DFT results

When unstrained TeO2 (paratellurite, P41212) is measured, the refractive index is 2.41 (single crystal). According to HSE06+BSE, tellurium dioxide (TeO2) (C2, No. 5) (+1.5% equibiaxial strain in (100)) has a refractive index at 589 nm with excitons of 2.397.
At the HSE06+BSE level, Sr2RaSe3 (P-3m1, No. 164) (-1% equibiaxial strain in (11-20)) shows a refractive index at 589 nm with excitons of 2.571.
At the HSE06+BSE level, MgCaSr2O4 (Cmmm, No. 65) shows a refractive index at 589 nm with excitons of 2.057.
According to HSE06+BSE, yttrium scandate (YScO3) (Imma, No. 74) (under 10 GPa) has a refractive index at 589 nm with excitons of 2.160.
At the HSE06+BSE level, RbNaZnS2 (C2/c) shows a refractive index at 589 nm with excitons of 2.263.
At the HSE06+BSE level, Mg2BN2Br (C2/c) (at 2 GPa) shows a refractive index at 589 nm with excitons of 2.089.
At the HSE06+BSE level, LuNaO2 (P63/mmc, No. 194) (uniaxial strain ∥ [1-100]: -1%) shows a refractive index at 589 nm with excitons of 1.990.
Experiment gives unstrained Y2Si2O7 (phase not stated) a refractive index of 1.731 (at 589 nm, least principal value). According to HSE06+BSE, thortveitite-type yttrium disilicate (+1.5% equibiaxial strain in (100), other strain components zero) has a refractive index at 589 nm with excitons of 1.846.
At the HSE06+BSE level, MgBe2Te3 (Cc) shows a refractive index at 589 nm with excitons of 2.913.
According to HSE06+BSE, GaInMgO4 (R3m, No. 160) (-1% equibiaxial strain in (0001)) has a refractive index at 589 nm with excitons of 1.966.
As measured, Kr (solid, Fm-3m) at ambient pressure has a refractive index of 1.367 (at 589 nm, 67 K). According to HSE06+BSE, krypton (Kr) (Pm-3n, No. 223) (under 6 GPa) has a refractive index at 589 nm with excitons of 1.711.
In the lab, unstrained BaTiO3 (perovskite) shows a refractive index of 2.4 (single crystal, n0). At the HSE06+BSE level, rhombohedral barium titanate (R3m, No. 160) (-2.4% strain along the [1-100] axis, no transverse cell relaxation) shows a refractive index at 589 nm with excitons of 2.489.
According to HSE06+BSE, Ga3BN4 (P-43m) has a refractive index at 589 nm with excitons of 2.422.
At the HSE06+BSE level, sodium yttrium oxide (NaYO2) (P63/mmc, No. 194) shows a refractive index at 589 nm with excitons of 1.988.
At the HSE06+BSE level, SnCdK2S4 (I-42m, No. 121) shows a refractive index at 589 nm with excitons of 2.474.
At the HSE06+BSE level, AlYLu2O6 (R-3, No. 148) shows a refractive index at 589 nm with excitons of 2.067.
At the HSE06+BSE level, La2HfZrO7 (Cm) (at 5 GPa) shows a refractive index at 589 nm with excitons of 2.296.
According to HSE06+BSE, LiKSe (P-6m2, No. 187) has a refractive index at 589 nm with excitons of 2.320.
At the HSE06+BSE level, ordered Mg0.875Zn0.125O (Cmmm, No. 65) shows a refractive index at 589 nm with excitons of 1.832.
At the HSE06+BSE level, ordered HfSn0.5Ge0.5O4 (C222, No. 21) shows a refractive index at 589 nm with excitons of 2.053.
At the HSE06+BSE level, ordered CaAl0.5Ga0.5SbO5 (C2, No. 5) shows a refractive index at 589 nm with excitons of 1.911.
In experiments on LaScO3 (Pnma), the refractive index is 2.11 (film, ellipsometry at 400 nm). According to G0W0+BSE, orthorhombic lanthanum scandate (Pnma, No. 62) (+1.6% equibiaxial strain in (001)) has a refractive index at 589 nm with excitons of 2.085.
At the G0W0+BSE level, magnesium pyrovanadate (Mg2V2O7) (C2/m, No. 12) shows a refractive index at 589 nm with excitons of 2.145.
According to HSE06+BSE, Ba2ScTaO6 (P4/mmm) has a refractive index at 589 nm with excitons of 2.290.